Q: What does optB88-vdW give for Ca₃Y₂LuRh₆ [Cmmm] (remark: doubtful: it includes the strain energy of another functional's geometry)?
A: The energy of formation is -0.72 eV/atom.

Task: estimate the r2SCAN result for In₆PAs₄Sb [P3m1].
Answer: energy of formation -0.33 eV/atom

Task: estimate the PET-OMAD-S (machine-learned potential) result for BeZn₅S₃Te₃ [P3m1].
Answer: bulk modulus 60 GPa

Task: estimate the PBEsol+SOC result for plutonium trichloride [P6₃/m] (+1.5% isotropic strain within the (0001) plane) (remark: doubtful).
Answer: density of states within about 0.2 eV of the Fermi level 1.996 states/eV per atom

Q: What does r2SCAN give for ZnGa₆SnN₈ [P4̄2m]?
A: The lowest optical phonon at the zone centre (negative if imaginary) is 127.8 cm⁻¹, the mean lattice thermal conductivity at 300 K is 67.21 W/(m K), the lattice thermal conductivity across the c axis at 300 K is 69.46 W/(m K), the lattice thermal conductivity along the c axis at 300 K is 62.71 W/(m K) and the mean lattice thermal conductivity at 300 K with a single isotope of each element is 73.23 W/(m K).

Task: estimate the PBEsol result for GaAl2As3 [I-4m2] (at 1 GPa).
Answer: volume 22.7 Å³/atom

Task: estimate the r2SCAN result for epsilon-dititanium nitride (-3% isotropic strain within the (110) plane).
Answer: volume 11.7 Å³/atom
In the lab, unstrained Ti2N (P42/mnm) shows a volume of 12.37 Å³/atom (diffraction).

Task: estimate the PBEsol result for Sr2ZnSbAs [Cmc21].
Answer: energy of formation -0.90 eV/atom

Q: What does HSE06 give for YAl₂Ga₂N₅ [R3m] (at the lattice parameters of ScAl₂Ga₂N₅)?
A: The calculated smallest direct gap is 3.370 eV.

Q: What does r2SCAN give for Ba₄Zn₂BiAsSb₂ [Pm]?
A: The lowest optical phonon at the zone centre (negative if imaginary) is 43.24 cm⁻¹.

Task: estimate the B3PW91 result for MnHfO3 [R-3].
Answer: calculated band gap 5.12 eV

Q: What does r2SCAN+D3(BJ)-ATM give for diantimony pentoxide [C2/c]?
A: The volume is 11.4 Å³/atom.
In the lab, it shows a volume of 11.37 Å³/atom (diffraction).

Task: estimate the HISS result for TiTaSi [P4/nmm].
Answer: lowest optical phonon at the zone centre (negative if imaginary) 141.5 cm⁻¹

Task: estimate the evGW@r2SCAN result for GaAl₂As₂Sb [I4̄m2] (ε_[100] = +1.5%, uniaxial).
Answer: calculated smallest direct gap 1.974 eV

Task: estimate the HSE06 result for Cs₂ThBr₅I [I4mm] (ε_[100] = +1.6%, uniaxial).
Answer: calculated smallest direct gap 4.845 eV, energy relative to the unstrained cell 0.301 meV/atom and uniaxial stress, positive in tension 0.124 GPa

Task: estimate the PBEsol result for BiTeS [C2/m] (+3.6% uniaxial strain along [010]) (remark: doubtful).
Answer: longest distance from S to its first shell of neighbours 2.993 Å

Q: What does r2SCAN give for HgZn₃Se₄ [R3m] (at the lattice parameters of HgZn₃S₄)?
A: The calculated smallest direct gap is 1.047 eV.

Q: What does r2SCAN-L give for ScNbC₂ [R3̄m]?
A: The density of states within about 0.2 eV of the Fermi level is 0.149 states/eV per atom.

Q: What does HSE06 give for SrZn2GaSi [I4mm] (+2.4% uniaxial strain along [100], other dimensions held)?
A: The calculated band gap is 0.00 eV.

Q: What does PBEsol give for Ba4SSe3 [Cmmm] (-2.4% biaxial strain in the (100) plane) (remark: without LO-TO splitting)?
A: The top optical phonon is 189 cm-1.

Q: What does r2SCAN give for Ga₅N₂As₃ [I4̄m2]?
A: The energy of formation is -0.27 eV/atom.

Task: estimate the r2SCAN result for GaAlPAs [R3m] (ε_[0001] = -3%, uniaxial).
Answer: energy relative to the unstrained cell 9.683 meV/atom and uniaxial stress, positive in tension -4.737 GPa

Task: estimate the r2SCAN result for MnMo2Al3 [Cmmm] (remark: not the ground state).
Answer: density of states within about 0.4 eV of the Fermi level 0.676 states/eV per atom, highest zone-centre vibration of the computed cell 360.8 cm⁻¹ and largest spin moment on one atom 3.035 μB

Q: What does vdW-DF-cx give for AlLa3Y2 [P4/mmm] (remark: doubtful: it includes the strain energy of another functional's geometry)?
A: The energy of formation is -0.08 eV/atom.

Q: What does HSE06 give for YAuCu [I4mm]?
A: The bulk modulus is 90 GPa.

Q: What does HSEsol give for CaYIrRh₃ [R3m] (sheared by +2.4% between the [0001] and [11̄00] axes)?
A: The density of states within about 0.2 eV of the Fermi level is 0.571 states/eV per atom, the energy relative to the unstrained cell is 1.870 meV/atom and the shear stress is 1.444 GPa.

Task: estimate the r2SCAN result for Sr2PdPtSb2 [Pc].
Answer: volume 26.9 Å³/atom

Task: estimate the PET-OMAD-S (machine-learned potential) result for HfZrTiSSe₅ [P1] (remark: doubtful: it includes the strain energy of another functional's geometry).
Answer: energy of mixing from Hf2ZrSSe5 and ZrTi2SSe5 in the Cm structure 7.772 meV/atom

Task: estimate the M08-SO result for tellurium [P3₁21] (ε_[0001] = -0.5%, uniaxial).
Answer: calculated band gap 2.99 eV
Experiment gives unstrained Te (P3221) a band gap of 0.33 eV.

Q: What does r2SCAN give for Pb4CdHgS4Se2 [P1] (remark: doubtful)?
A: The hole mass (harmonic mean over directions) is 0.436 m_e.

Q: What does r2SCAN give for YGaAl₃N₅ [Imm2] (+1.5% isotropic strain within the (100) plane) (remark: without LO-TO splitting)?
A: The top optical phonon is 782 cm-1.

Q: What does PET-OMat-S (machine-learned potential) give for marcasite-type nickel diselenide [Pnnm]?
A: The volume is 18.1 Å³/atom.
When NiSe2 (Pa-3) is measured, the volume is 17.67 Å³/atom (diffraction).